crystal	space group	system	theory	remark	mean electron effective mass [electron masses]	experiment
Al5P4As	Imm2	-1% uniaxial strain along [100]	DFT-r2SCAN	-	0.33	-
ordered Cd$_{0.5}$Zn$_{0.5}$Te	P3m1	-	revPBE	-	0.07	-
antiferrodistortive SrTiO$_3$	-	-	DFT-PBE	-	0.62	electron mass = 1.5 m_e (single crystal, quantum oscillations)
Pb$_2$ZrTiO$_6$	P4mm	+2.4% biaxial strain parallel to (001)	DFT-PBEsol	doubtful	0.86	-
WSe$_3$	P4/ncc	(001) plane strained biaxially by -1.5%, remaining dimensions unchanged	r2SCAN+rVV10	-	0.30	-
KSn$_2$Cl$_5$	I4/mcm	pressurized to 2 GPa	DFT-PBE	doubtful	0.49	-
Ge$_2$Si	P3m1	-	DFT-PBEsol	doubtful: the k-points may have missed a band edge, or a crossing of bands	0.30	-
CuBiBr$_2$I$_2$	P2/m	pressurized to 3 GPa	vdW-DF-C09	-	0.38	-
NaNO2	Imm2	+2% uniaxial strain along [010]	DFT-PBE	doubtful	3.23	-
Tl2Y2S3O	Pm	+1% biaxial strain in the (001) plane	r2SCAN+rVV10	-	0.64	-
ordered GeS$_{0.2}$Te$_{0.8}$	Cm	+2.4% biaxial strain parallel to (001)	DFT (LDA)	doubtful: the gap is so narrow that the bands may be inverted	0.23	-
Pb5HgS6	P-6m2	-	GLLB-SC	-	0.42	-